KGdTe2 (R-3m), neutral H interstitial, 28-atom cell / DFT (r2SCAN) / largest spin moment on one atom 6.867 μB
TiCoP(010) surface (Pnma), thickness t = 5.3 Å / DFT-PBEsol / surface energy 2.96 J/m2
Cu2ICl (P-4m2) / hybrid DFT (HSE06) (remark: doubtful: the pseudopotential, basis or grid may have caused an error) / calculated band gap 1.89 eV
AuCu2Zn(110) surface (Pmmm), thickness t = 8.7 Å / DFT (r2SCAN) / surface energy 1.12 J/m2
SrMnF6 (R-3m), (11-20) surface, 10.7 Å film / HISS / calculated band gap 6.03 eV
NiC2N2S2 (C2/m), C_i (q = 0) defect, periodic cell with 42 atoms / rVV10 / calculated widest gap near the Fermi level 0.232 eV / calculated gap between filled and empty levels 0.232 eV; vs experiment: undoped NiC2N2S2 (C2/m): band gap = 2.5 eV (powder, diffuse reflectance)
ScZr2P (Cmcm), B_P defect, 1 in every 6 substituted / hybrid DFT (HSE06) / density of states within about 0.4 eV of the Fermi level 0.594 states/eV per atom
Co2Ag2Cu (C2/m) / hybrid DFT (HSE06) / net magnetic moment 0.80 μB/atom
Fe4PtNi3 (P4/mmm), Mn_Ni defect (site 1 of 3), 1 in every 12 substituted / DFT-PBEsol (remark: doubtful) / substitution energy 0.24 eV
Ac4CuAg3O4SeS3 (Cm) / DFT-PBEsol / hole mass (harmonic mean over directions) 0.505 m_e / energy of mixing from Ac4Cu4O4SeS3 and Ac4Ag4O4SeS3 in the I4mm structure 10.34 meV/atom
LaRu (P63/mmc) / DFT (r2SCAN) / lattice constant a 4.933 Å / lattice constant c 4.843 Å
ordered ScTa0.5Nb0.5O4 (P2) / GW (G0W0@PBEsol) / calculated band gap 5.53 eV
In2AlN2As(100) surface (Imm2), thickness t = 5.5 Å / hybrid DFT (HSE06) / electron affinity 4.34 eV
ordered HfS1.6Se0.4 (C2/m), atomically thin sheet, 1-layer / HISS / calculated band gap 2.23 eV; vs experiment: bulk HfS1.6Se0.4 (alloy, P-3m1): band gap = 1.73 eV (300 K, optical absorption edge)
AgNiTe2 (R-3m), Co_Ag defect, 1 in every 7 substituted / DFT (LDA) / density of states within about 0.4 eV of the Fermi level 0.579 states/eV per atom
TiNi3Si8 (R-3m), Pd_Ni defect (site 2 of 2), 1 in every 12 substituted / MS0 / density of states within about 0.4 eV of the Fermi level 0.364 states/eV per atom